r²SCAN+SOC gives monoclinic HfTa₃V₄C₈ [Pm] a DOS within ~0.4 eV of EF of 0.413 states/eV per atom. r²SCAN+SOC predicts that Pb substituting for Ta in Ta3Sn [Pm-3n] (1 in 24) has a DOS within ~0.4 eV of EF of 0.703 states/eV per atom. DFT-PBEsol predicts that rhombohedral RhPt₃Sb₈ [R-3] has a lowest Γ-point phonon frequency excluding acoustic modes (imaginary reported as negative) of 71.42 cm⁻¹. DD-RSH-CAM gives Rh incorporated on the Sc sublattice in 3R-ScCuO₂ (1 in 7) a calculated largest spacing between adjacent energy levels near the Fermi level of 4.442 eV and a calculated ε(lowest unoccupied) − ε(highest occupied) of 4.442 eV. Measurements on undoped ScCuO2 (3-layer polytype, R-3m) find an optical gap of 3.88 eV (powder, UV-vis absorption spectra). DFT-r2SCAN predicts that a neutral Sc-on-Cu antisite in ScCu4Al [F-43m] (24-atom cell) has a DOS within ~0.4 eV of EF of 0.378 states/eV per atom. optB86b-vdW predicts that the trigonal TaNbC (11-20) surface [P3m1] (6.2 Å film) (remark: doubtful: it includes the strain energy of another functional's geometry) has a γ_surf of 3.7 J/m^2. DFT-HSE06 predicts that the hexagonal AgIn₃ (11-20) surface [P-6m2] (6.5 Å film) has a calculated VBM–CBM gap of 0.0 eV. DFT (LDA) gives the tetragonal RuPtNi₂Al₂ (110) surface [P4mm] (5.9 Å film) a DOS within ~0.2 eV of EF of 1.009 states/eV per atom. DFT-r2SCAN predicts that Hf6Co4Cu5Au [Amm2] has an enthalpy of formation of -0.2 eV atom⁻¹. DFT-PBEsol gives the triclinic CuZn₂P₂O₈ (001) surface [P-1] (6.1 Å film) an ionization potential (IP) of 7.2 eV. DFT-r2SCAN gives Au incorporated on the Sn sublattice in orthorhombic Ca₂SnO₄ [Pbam] (1 in 4) a lattice parameter a of 5.767 Å, a b lattice parameter of 9.626 Å, a unit cell dimension c of 3.290 Å, an average distance from the dopant site to its 6 nearest neighbors of 2.155 Å and a volume change per atom of 0.188 %. vdW-DF3-opt1 gives the (11-20) surface of MoN2 [P-6m2] (8.7 Å film) a workfunction of 3.7 eV.